Simulation summary

As2O9Pb2Ti (#14)
functional: HSE06
volume: 13.8 Å³/atom

Bi3SbTe2 (#15)
functional: r2SCAN+rVV10
volume: 32.6 Å³/atom

Nb5GaC2 (Immm)
functional: r2SCAN
volume: 14.5 Å³/atom

K3Cu3As2 (R-3m)
functional: r2SCAN
volume: 24.5 Å³/atom

Al3Bi2Te (#139)
functional: r2SCAN+rVV10
volume: 25.4 Å³/atom

MgHgSn2As4 (I-4)
functional: r2SCAN
volume: 28.0 Å³/atom

AuIn2La (#139)
functional: r2SCAN
volume: 25.6 Å³/atom

L12 Ir3Ti (#221)
functional: r2SCAN
volume: 14.3 Å³/atom
experimental value: volume = 14.21 Å³/atom (diffraction)

HLa4N3 (#65)
functional: r2SCAN
volume: 18.4 Å³/atom

N2Nb3 (#167)
functional: r2SCAN+rVV10
volume: 12.4 Å³/atom

B4TiY (#191)
functional: r2SCAN
volume: 10.2 Å³/atom

chalcopyrite lithium aluminum telluride
functional: r2SCAN
volume: 30.2 Å³/atom

PbGeSe2 (Pm)
functional: r2SCAN+rVV10
volume: 27.0 Å³/atom

LaNdTe3 (#62)
functional: r2SCAN+rVV10
volume: 33.5 Å³/atom

CsSmCdSe3 (Cmcm)
functional: r2SCAN+rVV10
volume: 31.8 Å³/atom
experimental value: volume = 31.66 Å³/atom (153 K, diffraction)

LuO6PaSr2 (#14)
functional: r2SCAN
volume: 15.2 Å³/atom

CoNi4O8 (#12)
functional: HSE06
volume: 10.0 Å³/atom

Sm6MgGe2S14 (P3)
functional: r2SCAN
volume: 22.1 Å³/atom

FeGa4Rh5 (#166)
functional: r2SCAN
volume: 13.5 Å³/atom

BaLaO (#129)
functional: r2SCAN
volume: 39.0 Å³/atom

Ti6Sn2N (P-3m1)
functional: r2SCAN
volume: 16.2 Å³/atom

Pr12MgNi6 (Im-3)
functional: r2SCAN
volume: 27.6 Å³/atom

CaMg2NiGe3 (C2/m)
functional: r2SCAN
volume: 18.8 Å³/atom

Rb2NaTmCl6 (Fm-3m)
functional: r2SCAN+rVV10
volume: 28.6 Å³/atom
experimental value: Rb2NaTmCl6 (P4/nbm): volume = 29.38 Å³/atom (diffraction)

MnU (#227)
functional: r2SCAN
volume: 16.7 Å³/atom

LiScSeTe (#156)
functional: r2SCAN
volume: 25.6 Å³/atom

GeSiTe3 (#14)
functional: r2SCAN+D4
volume: 33.4 Å³/atom

Br2PtTe (#2)
functional: r2SCAN+rVV10
volume: 26.8 Å³/atom

Cu2In2SSe3 (#5)
functional: r2SCAN
volume: 23.7 Å³/atom

PuRu3Ta2 (#123)
functional: r2SCAN
volume: 17.3 Å³/atom

LiTe4Y3 (#139)
functional: PBEsol
volume: 27.7 Å³/atom

GaMnO5Sb (#55)
functional: r2SCAN+U
volume: 11.3 Å³/atom